Ge4N8SiSn (#160); PET-OMat-S (machine-learned potential); elastic constant C44: 140.7 GPa; highest zone-centre vibration of the computed cell: 788.4 cm⁻¹; energy of mixing from Ge2SiN4 and Ge2SnN4 in the R3m structure: 53.28 meV/atom; Poisson's ratio (Hill average): 0.204; Vickers hardness (empirical estimate): 23.21 GPa; longitudinal speed of sound in a polycrystal: 8.155 km/s
AlCuO6Ti2 (#146); DFT-PBE; elastic constant C44: 63.47 GPa; Poisson's ratio (Hill average): 0.323; longitudinal speed of sound in a polycrystal: 7.831 km/s; transverse speed of sound in a polycrystal: 4.005 km/s; elastic Debye temperature: 619.0 K
D019 Mg3Sn; PET-MAD-S 1.6 (machine-learned potential); elastic constant C44: 13.23 GPa; Poisson's ratio (Hill average): 0.341; longitudinal speed of sound in a polycrystal: 4.412 km/s; transverse speed of sound in a polycrystal: 2.170 km/s; elastic Debye temperature: 257.8 K
Hg2SSe (#156); DFT-PBEsol; elastic constant C44: 11.98 GPa; Poisson's ratio (Hill average): 0.381; longitudinal speed of sound in a polycrystal: 3.092 km/s; transverse speed of sound in a polycrystal: 1.357 km/s; elastic Debye temperature: 151.8 K
Al2AsP (#160); MACE-MPA-0 (machine-learned potential); elastic constant C44: 34.74 GPa; Poisson's ratio (Hill average): 0.312; Vickers hardness (empirical estimate): 5.891 GPa; longitudinal speed of sound in a polycrystal: 6.874 km/s; transverse speed of sound in a polycrystal: 3.591 km/s; elastic Debye temperature: 427.3 K
ZnSiN2 (R3m); PET-MAD-S 1.6+D3(BJ) (machine-learned potential); elastic constant C44: 83.60 GPa
C2SiZr (#186); SevenNet-l3i5 (machine-learned potential); elastic constant C44: 21.91 GPa; Poisson's ratio (Hill average): 0.359; longitudinal speed of sound in a polycrystal: 6.876 km/s; transverse speed of sound in a polycrystal: 3.225 km/s; elastic Debye temperature: 450.1 K
Cd2MgTe4Zn (#82); PET-OMat-S (machine-learned potential); elastic constant C44: 20.49 GPa
Ag3Co4Pd (#166); EAM (force field); elastic constant C44: 48.67 GPa; highest zone-centre vibration of the computed cell: 257.8 cm⁻¹; Poisson's ratio (Hill average): 0.352; longitudinal speed of sound in a polycrystal: 4.922 km/s; transverse speed of sound in a polycrystal: 2.349 km/s; elastic Debye temperature: 326.5 K
GaAlO3 (R32); SevenNet-l3i5+D3(BJ) (machine-learned potential); elastic constant C44: 99.04 GPa; Poisson's ratio (Hill average): 0.282; longitudinal speed of sound in a polycrystal: 8.432 km/s; transverse speed of sound in a polycrystal: 4.647 km/s; elastic Debye temperature: 735.3 K
CHf4N4Zr (#160); MACE-MPA-0 (machine-learned potential); elastic constant C44: 162.2 GPa; Poisson's ratio (Hill average): 0.265
Mg2O5Zn3 (#119); SevenNet-l3i5 (machine-learned potential); elastic constant C44: 67.45 GPa
AlInPSb (#156); PET-OMat-S (machine-learned potential); elastic constant C44: 19.67 GPa
Co2Fe3Ni (#123); SevenNet-l3i5 (machine-learned potential); elastic constant C44: 149.6 GPa
LiNaNbO6Ta (#146); MACE-MPA-0 (machine-learned potential); elastic constant C44: 47.60 GPa; highest zone-centre vibration of the computed cell: 896.0 cm⁻¹; energy of mixing from NaLiNb2O6 and NaLiTa2O6 in the R3 structure: -0.749 meV/atom; Poisson's ratio (Hill average): 0.259; longitudinal speed of sound in a polycrystal: 5.561 km/s; transverse speed of sound in a polycrystal: 3.173 km/s
Cd4MgSe2Te4Zn (#156); PET-OMAD-S (machine-learned potential); elastic constant C44: 12.96 GPa; highest zone-centre vibration of the computed cell: 283.6 cm⁻¹; energy of mixing from Cd2ZnSeTe2 and Cd2MgSeTe2 in the P3m1 structure: -19.78 meV/atom
C3HfNbTa (#107); PET-OMat-S (machine-learned potential); elastic constant C44: 149.3 GPa; Poisson's ratio (Hill average): 0.233; longitudinal speed of sound in a polycrystal: 6.659 km/s; transverse speed of sound in a polycrystal: 3.928 km/s; elastic Debye temperature: 571.0 K
chalcopyrite cadmium silicon diarsenide; DFT (LDA); elastic constant C44: 47.17 GPa; Poisson's ratio (Hill average): 0.288; longitudinal speed of sound in a polycrystal: 4.763 km/s; transverse speed of sound in a polycrystal: 2.597 km/s; elastic Debye temperature: 302.3 K
iron palladium (FePd) (#166); MACE-MPA-0 (machine-learned potential); elastic constant C44: 54.04 GPa
AlGaIn2Sb4 (#160); DFT-PBE (remark: doubtful); elastic constant C44: 19.02 GPa; Poisson's ratio (Hill average): 0.287; Vickers hardness (empirical estimate): 3.063 GPa; longitudinal speed of sound in a polycrystal: 3.660 km/s; transverse speed of sound in a polycrystal: 2.000 km/s; elastic Debye temperature: 206.4 K
Zn2Cd3S4Te (I-4m2); PET-OMat-S (machine-learned potential); elastic constant C44: 23.84 GPa; highest zone-centre vibration of the computed cell: 282.5 cm⁻¹; energy of mixing from Zn5S4Te and Cd5S4Te in the I-4m2 structure: 14.31 meV/atom
BiSbSeTe2 (#160); PBE+D3(BJ); elastic constant C44: 31.34 GPa; Poisson's ratio (Hill average): 0.239
CoFe2Ni (#123); EAM (force field); elastic constant C44: 97.09 GPa; Poisson's ratio (Hill average): 0.351; longitudinal speed of sound in a polycrystal: 4.915 km/s; transverse speed of sound in a polycrystal: 2.354 km/s; elastic Debye temperature: 350.5 K
3R-molybdenum(IV) sulfide; GFN1-xTB (tight binding) (remark: doubtful: it relaxed to a cell whose proportions differ from the given one's by over 8%); elastic constant C44: 9.08 GPa; vs observed: C44 = 16.9 GPa (3-layer polytype, Raman interlayer shear modes)
MgZnGe2O6 (R3); DFT-PBE; elastic constant C44: 49.30 GPa; highest zone-centre vibration of the computed cell: 658.9 cm⁻¹; Poisson's ratio (Hill average): 0.301; longitudinal speed of sound in a polycrystal: 6.973 km/s; transverse speed of sound in a polycrystal: 3.722 km/s; elastic Debye temperature: 570.4 K
Sn3N4 (P31c); SevenNet-0+D3(BJ) (machine-learned potential); elastic constant C44: 37.26 GPa; Poisson's ratio (Hill average): 0.322; Vickers hardness (empirical estimate): 5.846 GPa; vs observed: Sn3N4 (Fd-3m): nanoindentation hardness = 13 GPa (polycrystal, load 0.003 N, nanoindentation)
GaO3Sc (#155); MACE-MPA-0 (machine-learned potential); elastic constant C44: 68.35 GPa; highest zone-centre vibration of the computed cell: 628.0 cm⁻¹; Poisson's ratio (Hill average): 0.311; longitudinal speed of sound in a polycrystal: 7.536 km/s; transverse speed of sound in a polycrystal: 3.943 km/s; elastic Debye temperature: 590.6 K
chalcopyrite magnesium germanium diarsenide; DFT-PBEsol; elastic constant C44: 36.30 GPa; Poisson's ratio (Hill average): 0.310; longitudinal speed of sound in a polycrystal: 4.663 km/s; transverse speed of sound in a polycrystal: 2.446 km/s; elastic Debye temperature: 279.9 K
MoN2Nb (#187); SevenNet-l3i5 (machine-learned potential); elastic constant C44: 93.93 GPa; Poisson's ratio (Hill average): 0.380; longitudinal speed of sound in a polycrystal: 7.129 km/s; transverse speed of sound in a polycrystal: 3.142 km/s; elastic Debye temperature: 481.2 K
HgZnSeTe (R3m); PET-MAD-S 1.6 (machine-learned potential); elastic constant C44: 15.56 GPa; Poisson's ratio (Hill average): 0.327; longitudinal speed of sound in a polycrystal: 3.246 km/s; transverse speed of sound in a polycrystal: 1.645 km/s; elastic Debye temperature: 178.7 K
Co3GePtSi3 (#146); MACE-MPA-0 (machine-learned potential); elastic constant C44: 66.11 GPa
CrMo3N4 (#164); SevenNet-l3i5 (machine-learned potential); elastic constant C44: 14.46 GPa; Poisson's ratio (Hill average): 0.425; longitudinal speed of sound in a polycrystal: 7.128 km/s; transverse speed of sound in a polycrystal: 2.579 km/s; elastic Debye temperature: 405.9 K